InAlSb2 (P3m1) / PBEsol / lattice constant a: 4.471 Å / lattice constant c: 7.361 Å / density: 5.022 g/cm³ / mean distance to the nearest neighbour: 2.710 Å / shortest distance between two atoms: 2.675 Å
Ni2GeSi (Pmn21) / PBE / lattice constant a: 3.394 Å / lattice constant b: 5.341 Å / lattice constant c: 5.728 Å / density: 6.977 g/cm³ / mean distance to the nearest neighbour: 2.323 Å / shortest distance between two atoms: 2.279 Å
rhombohedral Ga₁₃C₂ (No. 166) / PBEsol / lattice constant a: 7.603 Å / lattice constant c: 17.85 Å / density: 5.185 g/cm³ / mean distance to the nearest neighbour: 2.149 Å / shortest distance between two atoms: 1.931 Å
TiNb2Mo2N5 (P3m1) / PBE / lattice constant a: 2.914 Å / lattice constant c: 14.13 Å
rhombohedral Zn₄TeSe₃ (No. 160) / PBEsol / lattice constant a: 4.063 Å / lattice constant c: 39.78 Å
trigonal ScGe₂SbTe₅ (No. 156) / rev-vdW-DF2 / lattice constant a: 4.215 Å / lattice constant c: 17.05 Å
TlPb (R-3m), Ga substituting for Tl, 25% Ga / LDA / lattice constant a: 3.407 Å / lattice constant c: 16.31 Å / mean distance from the doped site to its 12 nearest neighbours: 3.382 Å / change in volume per atom: -3.138 %
monoclinic Si₂GeN₄ (No. 11), sulfur substitutional on nitrogen (S_N) (site 4 of 4), 1 of 16 replaced / PBE / lattice constant a: 7.918 Å / lattice constant b: 3.023 Å / lattice constant c: 8.054 Å / mean distance from the doped site to its 3 nearest neighbours: 2.179 Å / change in volume per atom: 4.652 %
CuSnF6 (P-1), In substituting for Sn, 1 in 4 / PBEsol / lattice constant a: 5.129 Å / lattice constant b: 5.160 Å / lattice constant c: 5.472 Å / mean distance from the doped site to its 6 nearest neighbours: 2.091 Å / change in volume per atom: -2.384 %
orthorhombic CoSbO₄ (No. 74) / PBEsol / lattice constant a: 5.646 Å / lattice constant b: 6.241 Å / lattice constant c: 8.224 Å / density: 5.609 g/cm³ / mean distance to the nearest neighbour: 1.926 Å / shortest distance between two atoms: 1.902 Å
tetragonal Pt₂Ti₂SiGe (No. 115), copper substitutional on platinum (Cu_Pt), 1 of 8 replaced / r2SCAN / lattice constant a: 4.160 Å / lattice constant c: 5.889 Å / mean distance from the doped site to its 8 nearest neighbours: 2.501 Å / change in volume per atom: -1.104 %
monoclinic Ge₂Si (No. 12), gallium substitutional on germanium (Ga_Ge) (next to 3 Ge and 1 Si), +0.5% biaxial strain in the (001) plane (cubic {311}), 1 in 24 substituted / PBEsol / lattice constant a: 13.14 Å / lattice constant b: 3.986 Å / lattice constant c: 5.574 Å / mean distance from the doped site to its 4 nearest neighbours: 2.433 Å / change in volume per atom: -0.063 %
cubic GaInAu (No. 216), aluminum substitutional on indium (Al_In), 1 of 8 replaced / PBEsol / lattice constant a: 6.298 Å / mean distance from the doped site to its 4 nearest neighbours: 2.582 Å / change in volume per atom: -1.765 %
AlN (Fm-3m) / PBEsol / lattice constant a: 4.044 Å / density: 4.118 g/cm³ / mean distance to the nearest neighbour: 2.022 Å / shortest distance between two atoms: 2.022 Å [experimental value: a = 4.045 Å (powder); AlN (P63mc): density = 3.28 g/cm³ (substrate ceramic)]
AgAu₅, film with its surfaces parallel to the (100) planes, slab thickness ca. 14 Å, Miller indices {111} referred to the underlying cubic lattice / PBE / lattice constant a: 2.963 Å / lattice constant b: 5.054 Å / mean distance to the nearest neighbour: 2.910 Å / height between the outermost atoms: 11.97 Å
cubic AlNi (No. 198) / PBE / lattice constant a: 4.626 Å / density: 5.750 g/cm³ / mean distance to the nearest neighbour: 2.415 Å / shortest distance between two atoms: 2.415 Å [experimental value: AlNi (B2, Pm-3m): density = 5.9 g/cm³ (approximate)]